## Tl2ZrCl4Br2 in C2/m, no. 12
DFT-HSE06 results
calculated band-gap energy: 4.05 eV

## infinite-layer SrCuO2 in P4/mmm, no. 123, +2.25% uniaxial strain along [100]
r²SCAN+D3(BJ) results
calculated band-gap energy: 0.00 eV
experiment: unstrained SrCuO2 (Cmcm): band gap 1.42 eV (single crystal, 300 K, polarized absorption)

## K6AgAuO2 in P-6m2, no. 187
DFT-HSE06 results
calculated band-gap energy: 1.77 eV

## Au2Ga2Se3S in Pm, no. 6, on the lattice of Au2Al2Se3S
HLE17 results
calculated band-gap energy: 1.71 eV

## ordered V2Te0.25Se0.75 in I4mm, no. 107
r²SCAN+D3(BJ) results
calculated band-gap energy: 0.00 eV

## RbRhSe2 in R-3m
evGW0@r²SCAN results
calculated band-gap energy: 1.52 eV

## TiMo2Se6 in P3m1, no. 156, -1% biaxial strain in the (0001) plane
HSE06+D3(BJ) results
calculated band-gap energy: 0.00 eV

## Au3AgZn4 in R-3m, no. 166
BLYP results
calculated band-gap energy: 0.00 eV

## InAl2P2As in I-4m2, -3% biaxial strain in the (110) plane
DFT-HSE06 results
calculated band-gap energy: 1.92 eV

## Ti2WIn in P4/mmm, no. 123, +1% uniaxial strain along [110]
HSE03+SOC results
calculated band-gap energy: 0.00 eV

## wolframite indium niobate, at 8 GPa
DD-RSH-CAM results
calculated band-gap energy: 6.25 eV

## AgInGa4Te3SSe4 in Cm, no. 8
DFT-HSE06 results
calculated band-gap energy: 1.38 eV

## VPbO2 in R-3m, no. 166
LDA+U results
calculated band-gap energy: 0.00 eV

## BaYAgTe3 in Cmcm, no. 63
DFT-r2SCAN results
calculated band-gap energy: 1.09 eV

## HfZr4S3Se7 in P3m1, no. 156, +3% uniaxial strain along [11-20], other dimensions held
HSE06+D3(BJ) results
calculated band-gap energy: 1.11 eV

## Y2O2BrI in P4mm, no. 99
DD-r²SCANH results
calculated band-gap energy: 5.43 eV

## Pt2Mo-type VNi2 in Immm, +1.6% biaxial strain in the (010) plane
DFT-HSE06 results
calculated band-gap energy: 0.00 eV

## LaBiAl2O6 in R3, no. 146
DFT-r2SCAN results
calculated band-gap energy: 3.89 eV

## Sn3Se4Te2 in P3m1, no. 156
r²SCAN+D3(BJ) results
calculated band-gap energy: 0.00 eV

## tetragonal PTO, -3.6% uniaxial strain along [100], other dimensions held
DFT-HSE06 results
calculated band-gap energy: 2.86 eV

## TeAsCl in P3m1, no. 156
HSE06+D3 results
calculated band-gap energy: 1.76 eV

## Te3SeO8 in C2, no. 5
DFT-HSE06 results
calculated band-gap energy: 4.14 eV

## MgBiSbF12 in P1, no. 1
HSE06+D3(BJ) results
calculated band-gap energy: 5.25 eV

## CaNi2Al in R-3m, no. 166, on the lattice of CaNi2Ga
DFT-PBEsol results
calculated band-gap energy: 0.00 eV